CsGaSe3 (P21/c); DFT (PBEsol); ρ 4.62 g/cm^3; energy above the convex hull of competing phases 15 meV per atom
Ti$_2$SiC (P6$_3$/mmc), (10$\bar{1}$0) surface; the study of adsorption in BEEF-vdW (on RPBE's structures); standard deviation of the hydrogen adsorption energy over the BEEF-vdW ensemble 0.07 eV
beta-PbO (Pbcm), substitutional Ag on the Pb site ($\mathrm{Ag_{Pb}}$); the study of a defect (r²SCAN+rVV10, along one configuration coordinate); full width at half-maximum (FWHM) of the defect-related PL band at room temperature 0.57 eV; defect Huang-Rhys factor S 24.0
kesterite-type SnHgCu$_2$S$_4$; r²SCAN+rVV10; V/N 21.0 A^3/atom
Mo$_{17}$OsN$_{36}$ (Cm); r2SCAN meta-GGA; theoretical bandgap energy 0.15 eV
Mo$_2$AlLiO$_8$ (P$\bar{1}$), (10$\bar{1}$) surface; HSE06, as a correction to r²SCAN+rVV10 (remark: about 0.6 eV more on a face of like energy); ionization potential from the HSE06 hybrid functional 9.17 eV; depth of the HSE06 conduction band minimum below the vacuum level 4.16 eV
AgHf$_{15}$Si$_{16}$ (Cm), dilute Ag dopant; r2SCAN meta-GGA (remark: with the Ag on Si); enthalpy of solution of the dopant 1.12 eV; enthalpy of solution of the dopant at saturation 1.12 eV; dopant relaxation volume 7.9 Å^3; E$_b$ (solute–vacancy) -0.36 eV
rocksalt SrSe (Fm$\bar{3}$m); r²SCAN+rVV10; V/N 30.4 A^3/atom [experiment: volume = 30.23 Å³/atom (diffraction)]